Computed values

Crystal, Space group, experiment, Method, Remark, Result
PbMg₃O₄, #107, -, SevenNet-l3i5+D3(BJ) (machine-learned potential), doubtful: the cell is unstable against strain in DFT, elastic constant C11 227.2 GPa; elastic constant C12 11.81 GPa; elastic constant C13 3.64 GPa; elastic constant C33 13.74 GPa; elastic constant C44 -0.90 GPa
InCu3O2, R-3m, -, MACE-MPA-0 (machine-learned potential), -, elastic constant C11 59.48 GPa; elastic constant C12 50.18 GPa; elastic constant C13 29.76 GPa; elastic constant C33 43.31 GPa; elastic constant C44 -4.94 GPa
Al₂InCaAs, #156, -, PET-OMat-S (machine-learned potential), doubtful: the cell is unstable against strain in DFT, elastic constant C11 51.05 GPa; elastic constant C12 58.15 GPa; elastic constant C13 28.99 GPa; elastic constant C33 62.23 GPa; elastic constant C44 5.33 GPa
TiBrCl, #129, -, DFT-LDA, doubtful: the cell is unstable against strain in DFT, elastic constant C11 91.13 GPa; elastic constant C12 104.4 GPa; elastic constant C13 15.15 GPa; elastic constant C33 179.3 GPa; elastic constant C44 15.80 GPa
rock-salt SnSe, Fm-3m, -, DFT (PBEsol), doubtful, elastic constant C11 148.8 GPa; elastic constant C12 14.03 GPa; elastic constant C44 17.50 GPa
Sr, #225, "C11 = 14.7 GPa (single crystal, 298 K), C12 = 12.04 GPa (from measured phonon spectra), C44 = 9.9 GPa (from measured phonon spectra)", DFT-LDA, "doubtful: differences from other cells or methods may come from unequal k-meshes, smearings or other settings", elastic constant C11 21.60 GPa; elastic constant C12 24.53 GPa; elastic constant C44 19.06 GPa
NiFe₂Ru, #123, -, SevenNet-0 (machine-learned potential), -, elastic constant C11 185.2 GPa; elastic constant C12 213.2 GPa; elastic constant C13 164.3 GPa; elastic constant C33 202.0 GPa; elastic constant C44 58.07 GPa
CuCo, #164, -, DFT (PBE), -, elastic constant C11 304.3 GPa; elastic constant C12 144.1 GPa; elastic constant C13 94.97 GPa; elastic constant C33 314.8 GPa; elastic constant C44 53.69 GPa